{"formula": "hexagonal Nb1 S2 Ta1 Te2", "sg": "No. 187", "xc": "r2SCAN+D3(BJ)-ATM", "remark": "doubtful", "electronic density of states near the Fermi level (within about 0.4 eV) [states/eV per atom]": 0.778}
{"formula": "cubic C5 Si3", "sg": "No. 215", "xc": "r2SCAN0", "calculated widest band gap in the vicinity of the Fermi level [eV]": 3.236, "calculated energy gap between occupied and unoccupied states [eV]": 3.236}
{"formula": "orthorhombic Ge1 Li1 O5 Ta1", "sg": "No. 62", "xc": "DFT-PBE", "ΔEf [eV atom⁻¹]": -2.33}
{"formula": "triclinic Cd10 Hg2 S1 Se1 Te10", "sg": "No. 1", "xc": "DFT-PBEsol", "alloy formation enthalpy from the Cm parent compounds Cd₅HgSeTe₅ and Cd₅HgSTe₅ [meV per atom]": -0.203}
{"formula": "tetragonal In1 N4 Sc1 Y2", "sg": "No. 119", "case": "point defect Ge_In, 1 in 4", "xc": "DFT-PBE", "cell parameter a [Å]": 4.795, "c-axis length [Å]": 9.464, "⟨dNN⟩ (dopant site, 6-fold coordination) [Å]": 2.365, "volumetric strain based on volume per atom [%]": 0.073}
{"formula": "trigonal C3 Hf1 Ta2", "sg": "No. 164", "case": "point defect B_C (next to 3 Hf and 3 Ta), 1 in 12", "xc": "SevenNet-l3i5 (machine-learned potential)", "substitutional energy [eV]": 0.56}
{"formula": "tetragonal Co1 Fe2 Mn1", "sg": "No. 99", "xc": "DFT-PBEsol", "cell parameter a [Å]": 2.787, "c-axis length [Å]": 5.605, "mass density [g cm⁻³]": 8.605, "average nearest-neighbor distance [Å]": 2.408, "smallest interatomic separation [Å]": 2.399}
{"formula": "trigonal Cr1 Re2(0001)", "sg": "No. 164", "case": "6.6 Å film", "xc": "DFT-PBEsol", "remark": "doubtful", "vacuum work function [eV]": 5.10}
{"formula": "rhombohedral Ga1 In1 Se1 Te1", "sg": "No. 160", "case": "atomically thin sheet, 3 layers", "xc": "PBE+D3(BJ)", "calculated Eg^dir [eV]": 0.720}
{"formula": "tetragonal H1 Na1", "sg": "No. 139", "case": "point defect Ba_Na, under +1% of biaxial strain in the (001) plane, 1 in 16", "xc": "WC", "remark": "doubtful: a missing or small moment may come from starting with too little spin, or none", "net magnetic moment of the simulation cell (spin only) [μ_B]": 0.000, "highest spin magnetic moment among all atomic sites [μ_B]": 0.000}
{"formula": "monoclinic In2 S2 Se1(100)", "sg": "No. 5", "case": "4.9 Å film", "xc": "PBEsol+D3(BJ)", "ionisation energy [eV]": 6.02}
{"formula": "rhombohedral Ga1 Mn1 O6 V2", "sg": "No. 146", "xc": "PBE+U", "magnetic moment per atom [μB/atom]": 0.80}
{"formula": "trigonal C4 Cs1 Cu1 Ir1 Rb3(11-20)", "sg": "No. 156", "case": "5.5 Å film", "xc": "DFT-PBEsol", "specific surface energy [J/m^2]": 0.19}
{"formula": "orthorhombic Sb2 Se3", "sg": "No. 62", "xc": "PBE+D3(BJ)", "cell volume per atom [Å³ per atom]": 26.4, "experiment": "volume 26.92 Å³/atom (diffraction)"}
{"formula": "rhombohedral Co1 Pd1(10-10)", "sg": "No. 166", "case": "5.4 Å film", "xc": "MEAM (force field)", "specific surface energy [J/m^2]": 2.00}
{"formula": "rhombohedral Ag1 Co1 O2", "sg": "No. 166", "case": "point defect Va_Ag (q = 0), 28-atom cell", "xc": "DFT-r2SCAN", "net magnetic moment of the simulation cell (spin only) [μ_B]": 1, "highest spin magnetic moment among all atomic sites [μ_B]": 0.119}